PBE+D3(BJ) predicts that a neutral W-site vacancy in WSe₂ (space group P6₃/mmc) (under -3% of biaxial strain in the (0001) plane, 24-atom cell, Se-rich) has a defect formation enthalpy ΔHf of 3.06 eV. AM05 gives C replacing N (site 3 of 3) in ordered Hf₀.₂₅Zr₀.₇₅N (space group Pmmm) (1 in 16) a DOS within ~0.4 eV of EF of 0.304 states/eV per atom. GGA-PBEsol predicts that the (11-20) surface of ZnGePAs (space group R3m) (3.9 Å film) has an ionization potential of 5.48 eV. GGA-PBE gives ordered Ga₀.₇₅Al₀.₂₅N (space group Cm) a lattice constant a of 11.77 Å, a cell parameter along the b axis of 3.196 Å, a lattice constant c of 5.533 Å, a density of 5.280 g/cm3, a mean distance to the closest neighbouring atom of 1.937 Å and an angle between the a and c axes of the conventional cell of 118.0 °. HSE06 hybrid DFT predicts that cotunnite-type CaH₂ has a computed bandgap of 4.07 eV. PBE+D3(BJ) predicts that the (112̄0) surface of Ge₂SiC (space group P3m1) (7.2 Å film) (remark: doubtful: it includes the strain energy of another functional's geometry) has a surface energy of 0.86 J/m². GGA-PBE predicts that the (010) surface of KLaAl₈ (space group C2/m) (4.4 Å film) has a surface energy of 0.83 J/m². r2SCAN+rVV10 predicts that S replacing P in Au₂PbP₂ (space group Cmcm) (1 in 12) has a DOS within ~0.4 eV of EF of 0.323 states/eV per atom. GGA-PBEsol gives a (010) film of PdNiSi2 (about 12 Å thick (on the ordered crystal's own axes), with Ru for the outermost Pd) a DOS within ~0.2 eV of EF of 0.388 states/eV per atom. GGA-PBE gives ZrO₂ (space group P4₂/nmc) a lattice constant a of 3.621 Å, a lattice constant c of 5.283 Å, a density of 5.906 g/cm3, a mean distance to the closest neighbouring atom of 2.078 Å and a minimum interatomic distance of 2.078 Å. Experimentally, it has a = 5.11 Å (tetragonal, face-centred fluorite-type cell) and a density of 6.1 g/cm³ (tetragonal, high-temperature form). GGA-PBE predicts that TaAl (space group P4/mmm) has a DOS within ~0.2 eV of EF of 0.377 states/eV per atom and a Fermi-surface average of vF of 6.101 10⁵ m/s. CHGNet 0.3.0 (machine-learned potential) gives tetragonal SrTiO₃ a cell volume per atom of 12.3 A^3/atom. Experiment gives it a volume of 11.84 Å³/atom (diffraction). GGA-PBEsol gives the (010) surface of ordered In₀.₅Ga₀.₂₅Al₀.₂₅P (space group Cm) (10.0 Å film) an ionization potential of 5.39 eV. GGA-PBEsol predicts that InAl2As2P (space group P3m1) has a density of 4.088 g/cm3, a mean distance to the closest neighbouring atom of 2.458 Å, a lattice constant a of 4.047 Å, a lattice constant c of 20.03 Å, a mean As–neighbor distance (4 nearest neighbors) of 2.511 Å and a mean P–neighbor distance (4 nearest neighbors) of 2.445 Å. SCAN gives the (010) surface of InAl2As3 (space group Imm2) (6.2 Å film) a conduction band minimum below the vacuum level of 4.98 eV. PET-MAD-S 1.6 (machine-learned potential) predicts that a neutral Mo-site vacancy in ordered W₀.₅Mo₀.₅Te₂ (space group P6̄m2) (24-atom cell, from the pure elements) (remark: doubtful: it includes the strain energy of another functional's geometry) has a defect formation enthalpy ΔHf of 2.75 eV.